DFT results

trigonal Al2Ge2La [P-3m1] by r2SCAN meta-GGA → volume 22.5 Å³ per atom [experiment: volume = 22.43 Å³/atom (diffraction)]
breithauptite (NiSb) [P6_3/mmc] by DFT-LDA → volume 16.6 Å³ per atom [experiment: volume = 17.22 Å³/atom (diffraction)]
ilmenite CdO3Ti by LAK (remark: doubtful: it includes the strain energy of another functional's geometry) → formation energy -2.64 eV per atom [experiment: formation enthalpy = -1231 kJ/mol, or -2.551 eV/atom (298 K, Barin's thermochemical tables)]
SrGaGeH [P3m1] by DFT (PBEsol) → bulk modulus 52 GPa
hcp Hf [P63/mmc], +3% shear strain between [0001] and [11-20] by PET-OMat-S (machine-learned potential) → energy relative to the unstrained cell 3.130 meV/atom, shear stress 1.518 GPa
rhombohedral AsF6Li [R-3] by DFT (PBEsol) → elastic constant C33 56.88 GPa, elastic constant C44 20.96 GPa, longitudinal speed of sound in a polycrystal 3.514 km/s, transverse speed of sound in a polycrystal 2.279 km/s, elastic Debye temperature 325.5 K
cubic AlKSi [F-43m] by PBEsol+D3(BJ) → formation energy 0.33 eV per atom
tetragonal NiZr2 [I4/mcm] by DFT (PBEsol) → density of states within about 0.2 eV of the Fermi level 1.028 states/eV per atom, Drude plasma energy (mean over directions) 3.450 eV, Drude plasma energy (in the basal plane) 3.554 eV, Drude plasma energy (along c) 3.232 eV, resistivity times mean free path, ρλ (mean over directions) 11.71 10⁻¹⁶ Ω m², resistivity times mean free path, ρλ (in the basal plane) 11.29 10⁻¹⁶ Ω m²
orthorhombic ordered Ga0.5Al0.5N [Pmc2_1] by DFT-LDA → hole mass (harmonic mean over directions) 0.611 m_e
cubic perovskite F3RbZn by PET-OMAD-S (machine-learned potential) → longitudinal speed of sound in a polycrystal 5.078 km/s, transverse speed of sound in a polycrystal 2.760 km/s, elastic Debye temperature 381.6 K
C49 TiSi2 [Cmcm] by DFT (PBEsol) → volume 13.9 Å³ per atom [experiment: TiSi2 (Fddd): volume = 14.14 Å³/atom (diffraction)]
tetragonal AgAlCuTi [P4mm] by DFT (PBEsol) → elastic constant C13 116.1 GPa, elastic constant C33 155.1 GPa, elastic constant C44 88.59 GPa, Drude plasma energy (mean over directions) 4.933 eV, Drude plasma energy (in the basal plane) 5.216 eV, Drude plasma energy (along c) 4.311 eV
TaVN [P3m1] by PET-MAD-S 1.6 (machine-learned potential) → formation energy -0.94 eV per atom
cubic F3LiZn [Pm-3m] by DFT (PBE) → formation energy -2.36 eV per atom
tetragonal CaN2Sr2 [I4/mmm] by DFT (PBEsol) → density of states within about 0.2 eV of the Fermi level 0.668 states/eV per atom
tetragonal AlIn2PSb2 [I-4m2] by DFT (PBEsol) → elastic constant C33 77.38 GPa, elastic constant C44 33.71 GPa, Poisson's ratio (Hill average) 0.286, Vickers hardness (empirical estimate) 3.986 GPa, longitudinal speed of sound in a polycrystal 4.211 km/s, transverse speed of sound in a polycrystal 2.305 km/s
cubic Li3Sb by SCAN → volume 17.5 Å³ per atom [experiment: volume = 17.75 Å³/atom (diffraction)]
NaAlGe [P4/nmm] by DFT (PBEsol) → formation energy -0.20 eV per atom
B1 LaTe, at 1.5 GPa by r2SCAN meta-GGA → volume 33.4 Å³ per atom [experiment: LaTe (Fm-3m) at ambient pressure: volume = 33.11 Å³/atom (diffraction)]
CsCl-type MgPd, +2% biaxial strain in the (001) plane, other dimensions held by MS2 (remark: doubtful) → mean Fermi velocity 6.072 10⁵ m/s, energy relative to the unstrained cell 6.214 meV/atom
trigonal CMoVW [P3m1] by DFT (PBEsol) (remark: without LO-TO splitting) → highest zone-center phonon frequency 662 cm⁻¹
tetragonal Al2IrPt [P4/mmm] by RPBE → density of states within about 0.2 eV of the Fermi level 0.242 states/eV per atom, mean Fermi velocity 8.581 10⁵ m/s
hexagonal Br3CsV [P6_3/mmc], on the lattice of CsCdBr3 by DFT (PBEsol) → largest spin moment on one atom 2.607 μB [experiment: unstrained Br3CsV (P63/mmc): ordered moment = 1.87 μB (for V, at a low temperature, by neutron scattering)]
zinc-blende AlP [F-43m], +3% biaxial strain in the (001) plane by DFT (PBEsol) (remark: without LO-TO splitting) → highest zone-center phonon frequency 423 cm⁻¹ [experiment: unstrained AlP (F-43m): zone-centre TO phonon = 54.6 meV, or 440 cm⁻¹ (300 K)]